Simulation summary

We ran DFT (PBEsol) on LaZnAl (space group Imm2) (under biaxial strain of +1% in the (001) plane) (remark: without LO-TO splitting) and found that its top zone-centre optical mode is 266 cm⁻¹.
We ran DFT (LDA) on CaS2 (space group C2/c) (remark: without LO-TO splitting) and found that its top zone-centre optical mode is 412 cm⁻¹.
We ran DFT (PBEsol) on TaW3Si8 (space group Pmmm) (remark: without LO-TO splitting) and found that its top zone-centre optical mode is 438 cm⁻¹.
We ran PET-OMAD-S (machine-learned potential) on HfFeGa5 (space group P4/mmm) (-3.6% axial strain in the [100] direction) (remark: without LO-TO splitting) and found that its top zone-centre optical mode is 331 cm⁻¹.
When VB2 (space group R-3m) is calculated with PET-OMat-S (machine-learned potential) (remark: without LO-TO splitting), the top zone-centre optical mode is 1002 cm⁻¹.
We ran DFT (PBEsol) on Li4OBr2 (space group I4/mmm) (+2.25% uniaxial strain along [110], other dimensions held) (remark: without LO-TO splitting) and found that its top zone-centre optical mode is 516 cm⁻¹.
We ran DFT (r2SCAN) on beta-TaNO (under biaxial strain of -1% in the (001) plane) (remark: without LO-TO splitting) and found that its top zone-centre optical mode is 864 cm⁻¹. Measurements on unstrained TaNO (P21/c) find a highest zone-centre phonon of 835 cm⁻¹ (powder, Raman at ambient conditions).
We ran DFT (LDA) on SrRu2O6 (space group P-31m) (-1.5% biaxial strain in the (0001) plane) (remark: without LO-TO splitting) and found that its top zone-centre optical mode is 662 cm⁻¹. When unstrained SrRu2O6 (layered hexagonal, Ru honeycomb, P-31m) is measured, the highest zone-centre phonon is 632.5 cm⁻¹ (powder, 300 K, polarized Raman).
We ran r2SCAN+D3(BJ) on Mg2BrI3 (space group Pm) (-3% uniaxial strain along [010]) (remark: without LO-TO splitting) and found that its top zone-centre optical mode is 282 cm⁻¹.
We ran DFT (PBEsol) on ScWF6 (space group Fm-3m) (remark: without LO-TO splitting) and found that its top zone-centre optical mode is 590 cm⁻¹.
When ScTlTe3 (space group Cmc2_1) is calculated with rVV10 (remark: without LO-TO splitting), the top zone-centre optical mode is 216 cm⁻¹.
We ran hybrid DFT (HSE06) on NaLiSO4 (space group I-4) (constrained to the NaLiSeO4 lattice) (remark: without LO-TO splitting) and found that its top zone-centre optical mode is 1121 cm⁻¹.
We ran hybrid DFT (HSE06) on CaPd2Sn (space group P4/mmm) (remark: without LO-TO splitting) and found that its top zone-centre optical mode is 215 cm⁻¹.
When NaHgSbO4 (space group I-4) is calculated with DFT (PBEsol) (remark: without LO-TO splitting), the top zone-centre optical mode is 693 cm⁻¹.
We ran hybrid DFT (HSE06) on MnRh2Ga (space group Fm-3m) (-1.5% axial strain in the [001] direction) (remark: without LO-TO splitting) and found that its top zone-centre optical mode is 251 cm⁻¹.
When ScAlN2 (space group R3m) (+3% axial strain in the [0001] direction) is calculated with DFT (PBEsol) (remark: without LO-TO splitting), the top zone-centre optical mode is 660 cm⁻¹.